DFT results

tetragonal HfSiN2 [P4/mmm] by DFT-PBE -> density ρ 8.690 g/cm^3, mean nearest-neighbour distance 2.230 angstrom, lattice parameter a 3.153 angstrom, length of lattice vector c 4.509 angstrom, ⟨d⟩ from the Si site to its 6 NNs 2.238 angstrom
orthorhombic IrAuGe2 [Pmn21] by RPBE -> average DOS within approximately ±0.2 eV of the Fermi level 0.323 states/eV per atom
orthorhombic WTe3O12 [Pmm2] by r2SCAN+rVV10 (remark: doubtful) -> average DOS within approximately ±0.4 eV of the Fermi level 0.170 states/eV per atom
CdMnSeTe [Cm] by DFT-r2SCAN -> net magnetic moment μ 0.0 μB/atom
monoclinic TiGe2O6 [C2], -1.5% [001] uniaxial strain by rigid-ion Morse (force field) -> mean atomic volume 17 Å³/atom
tetragonal HfVO4 [P-4m2] by WC -> largest on-site spin moment 1.031 Bohr magnetons
monoclinic Ga3AlAs2Bi2 [Pm], (001)-plane biaxial strain: -1% by DFT-PBE -> mean atomic volume 28 Å³/atom
SiC [Cm] by PET-OMat-S (machine-learned potential) -> ΔEf 0.5 eV atom⁻¹ [expt.: SiC (3C, F-43m): formation enthalpy = -62.7 kJ/mol (298 K)]
B2 RuSi, (001)-plane biaxial strain: +1% by DFT-r2SCAN (remark: doubtful: the k-mesh, or the interpolation on it, may be too coarse) -> average DOS within approximately ±0.2 eV of the Fermi level 0.126 states/eV per atom
orthorhombic TlBiI4 [Cmmm] by DFT-PBE (remark: doubtful: it includes the strain energy of another functional's geometry) -> ΔEf -0.6 eV atom⁻¹
SrCdF4 [P4/mmm] by PW91 -> ΔEf -3.1 eV atom⁻¹
tetragonal GaBP2 [P-4m2] by r2SCAN+rVV10 -> ΔEf -0.3 eV atom⁻¹
cubic YSn3 [Fm-3m] by rev-vdW-DF2 -> mean atomic volume 29 Å³/atom
tetragonal Mn6FeNi7 [P4/mmm] by WC -> average DOS within approximately ±0.4 eV of the Fermi level 0.880 states/eV per atom, spin polarization P close to the Fermi level -50.53 %, largest on-site spin moment 3.500 Bohr magnetons
HgZnS2 [P63mc], at 1.5 GPa by GLLB-SC -> average electron effective mass 0.12 m₀
AlB5N3P3 [Amm2], at 3 GPa by PBE+D3(BJ) -> mean atomic volume 11 Å³/atom
monoclinic Nb2W2SSe7 [Pm], (001)-plane biaxial strain: -2% by GFN1-xTB (tight binding) -> mean atomic volume 17 Å³/atom
cubic Ba2ZrSnO6 [Fm-3m], at 6 GPa by MACE-MPA-0 (machine-learned potential) -> mean atomic volume 14 Å³/atom
rhombohedral LaRh3 [R-3m], +1% [11-20] uniaxial strain by DFT-PBEsol -> average DOS within approximately ±0.4 eV of the Fermi level 0.944 states/eV per atom, energy relative to the unstrained structure 0.035 meV per atom, axial stress under uniaxial loading (tensile positive) 0.956 GPa
orthorhombic TaMo3 [Pmma] by EAM (force field) -> mean atomic volume 16 Å³/atom
SnPtS4 [P2/m], -1.5% biaxial strain in the (001) plane by PBE+D3(BJ) (remark: without LO-TO splitting) -> highest-frequency Γ mode without LO–TO splitting 336 cm-1
cubic Ti [Fm-3m] by SevenNet-0 (machine-learned potential) -> mean atomic volume 17 Å³/atom [expt.: Ti (P63/mmc): volume = 17.64 Å³/atom (diffraction)]
VMnAl2B2 [Amm2] by DFT (LDA) -> calculated electronic band gap 0.0 eV
orthorhombic PbGeO2 [Cmc21] by DFT-PBE -> density ρ 7.413 g/cm^3, mean nearest-neighbour distance 1.990 angstrom, lattice parameter a 4.957 angstrom, unit-cell edge length b 5.133 angstrom, length of lattice vector c 10.98 angstrom, ⟨d⟩ from the Pb site to its 5 NNs 2.560 angstrom